{"compound": "Cd4Te2SeS", "space_group": "P-42m", "method": "GGA-PBEsol", "atomic volume [Å³ per atom]": 30}
{"compound": "tetragonal SrCuNiAs2", "space_group": "I-4m2, tetragonal", "system": "Ge incorporated on the As sublattice (Ge_As), 1 out of 10", "method": "r²SCAN", "remark": "doubtful: it includes the strain energy of another functional's geometry", "ΔE_sub [eV]": 0.4}
{"compound": "TaS2", "system": "sheet", "method": "RPBE", "electron work function [eV]": 4.9}
{"compound": "TiSeTe", "system": "sheet", "method": "r²SCAN", "remark": "doubtful", "IP [eV]": 5.6}
{"compound": "SnZnSe2", "space_group": "R3m", "system": "Bi substituting for Se (next to 3 Sn), 1 in 14", "method": "PBE+D3(BJ)", "ΔE_sub [eV]": 1.0}
{"compound": "hexagonal CoAg", "space_group": "P-6m2, hexagonal", "system": "(11-20) surface plane, 8.1 Å thick film", "method": "GGA-PBE", "surface energy [J/m²]": 0.9}
{"compound": "tetragonal ScAlN2", "space_group": "P4/mmm, tetragonal", "system": "(110) surface plane, 6.5 Å thick film", "method": "GGA-PBE", "average nearest-neighbor distance [angstrom]": 2.078, "separation of the film's two opposite outermost atomic planes [angstrom]": 4.409, "shortest interatomic distance [angstrom]": 1.965}
{"compound": "trigonal GaAl2Sb3", "space_group": "P3m1, trigonal", "system": "(11-20) surface plane, 8.7 Å thick film", "method": "r²SCAN", "IP [eV]": 5.0}
{"compound": "trigonal TaWN2", "space_group": "P3m1, trigonal", "system": "(11-20) surface plane, 6.1 Å thick film", "method": "GGA-PBEsol", "remark": "doubtful: the reference from which the result counts may be unsound", "surface energy [J/m²]": 1.5}
{"compound": "orthorhombic GeSiO4", "space_group": "Cmmm, orthorhombic", "system": "(100) surface plane, 6.1 Å thick film", "method": "GGA-PBEsol", "surface energy [J/m²]": 1.0}
{"compound": "tetragonal thallium indium selenide", "method": "GGA-PBEsol", "unit-cell parameter a [angstrom]": 7.975, "lattice parameter c [angstrom]": 6.809, "observed": "a = 8.084, c = 6.844 Å (TlSe type, 298 K, X-ray powder diffraction)"}
{"compound": "Sn3SiS4Se4", "system": "2D sheet", "method": "GGA-PBE", "me* [m0]": 0.34}
{"compound": "monoclinic In2GaAlSb4", "space_group": "Cm, monoclinic", "method": "GGA-PBE", "remark": "doubtful", "GH [GPa]": 22.27, "E_VRH [GPa]": 56.65, "Voigt-Reuss-Hill Poisson ratio ν_VRH": 0.272, "estimated Vickers hardness (empirical correlation) [GPa]": 3.363, "isotropic aggregate VP [km/s]": 3.737, "aggregate shear-wave velocity VS [km/s]": 2.092}
{"compound": "rhombohedral Sc2SeTe2", "space_group": "R-3m, rhombohedral", "system": "2D sheet, layer number N = 1", "method": "rev-vdW-DF2", "average nearest-neighbor distance [angstrom]": 2.828, "thickness excluding van der Waals radii [angstrom]": 6.664, "unit-cell parameter a [angstrom]": 3.981}
{"compound": "tetragonal BeZnO2", "space_group": "I-42d, tetragonal", "system": "(110) surface plane, 4.5 Å thick film", "method": "GGA-PBEsol", "surface energy [J/m²]": 1.3}
{"compound": "tetragonal Co3Ni", "space_group": "P4/mmm, tetragonal", "system": "(110) surface plane, 3.4 Å thick film", "method": "MACE-MPA-0 (machine-learned potential)", "surface energy [J/m²]": 2.5}
{"compound": "body-centered cubic elemental potassium", "method": "DFT-LDA", "atomic volume [Å³ per atom]": 59, "observed": "volume = 75.62 Å³/atom (diffraction)"}
{"compound": "BeZn3S3Se", "space_group": "R3m", "system": "neutral Zn-on-Be antisite, 32-atom cell", "method": "PBEsol+D3(BJ)", "calculated largest energy gap near the Fermi level [eV]": 1.803, "calculated E_LUMO − E_HOMO [eV]": 1.803}
{"compound": "hexagonal Pt2Si3", "space_group": "P6_3/mmc, hexagonal", "system": "(0001) surface plane, 6.0 Å thick film", "method": "optB88-vdW", "remark": "doubtful", "density of electronic states g(E) within roughly 0.2 eV on either side of the Fermi level [states/eV per atom]": 0.382}
{"compound": "GaAl5As6", "space_group": "C2/m", "method": "DFT-LDA", "density of electronic states g(E) within roughly 0.4 eV on either side of the Fermi level [states/eV per atom]": 0.285}
{"compound": "trigonal TaWS4", "space_group": "P-3m1, trigonal", "system": "As incorporated on the S sublattice (As_S) (site 4 of 4), doped with 12.5% arsenic", "method": "rev-vdW-DF2", "density of electronic states g(E) within roughly 0.4 eV on either side of the Fermi level [states/eV per atom]": 0.339}
{"compound": "C54 titanium disilicide", "space_group": "Fddd, orthorhombic", "method": "DFT-LDA", "density of electronic states g(E) within roughly 0.4 eV on either side of the Fermi level [states/eV per atom]": 0.367}
{"compound": "InGaSSe", "space_group": "R3m", "system": "sheet, 1 layer", "method": "rev-vdW-DF2", "remark": "doubtful", "conduction band minimum below the vacuum level [eV]": 4.8}
{"compound": "TaNbSi2C4", "space_group": "P3m1", "system": "Ga substituting for Si (site 1 of 2), 1 in 8", "method": "GGA-PBEsol", "unit-cell parameter a [angstrom]": 3.213, "lattice parameter c [angstrom]": 10.99, "mean distance between the dopant and its 4 nearest neighbours [angstrom]": 2.044, "volume change per atom [%]": 1.072}